Computed values

## Nb2SnC MAX phase
DFT-PBEsol results
elastic constant C33: 279.6 GPa
elastic constant C44: 110.6 GPa

## AlB5N6 (No. 189), -4.5% [1-100] uniaxial strain, lateral dimensions fixed
PBE+D3(BJ) results
theoretical Eg (direct): 3.900 eV

## Mg3Sb2 (No. 164), -1% (10-10) biaxial strain
SevenNet-0+D3(BJ) (machine-learned potential) results
V/N: 25.1 Å³ per atom
measured: unstrained Mg3Sb2 (P-3m1): volume 26.18 Å³/atom (diffraction)

## NbWSe4 (No. 164), -2.4% biaxial strain parallel to (0001), zero out-of-plane strain
rev-vdW-DF2 results
theoretical band gap: 0.00 eV

## Ga3AlSb3As (No. 160)
MACE-MPA-0 (machine-learned potential) results
V/N: 28.3 Å³ per atom

## Si2GeO6 (No. 5)
DFT (LDA) results
remark: doubtful
reciprocal of the direction-averaged inverse hole effective mass: 3.225 m0

## LiScN2Cl2 (No. 14)
PET-MAD-S 1.6 (machine-learned potential) results
V/N: 20.4 Å³ per atom

## PbSnI6 (R3)
PBE+D3(BJ) results
lattice parameter along the a axis: 7.565 Å
c: 19.80 Å
theoretical density: 5.521 g cm⁻³
average distance from each atom to its closest neighbor: 2.947 Å
shortest center-to-vertex distance in the Sn coordination polyhedron: 2.907 Å
distance from Sn to its farthest first-shell neighbor: 2.918 Å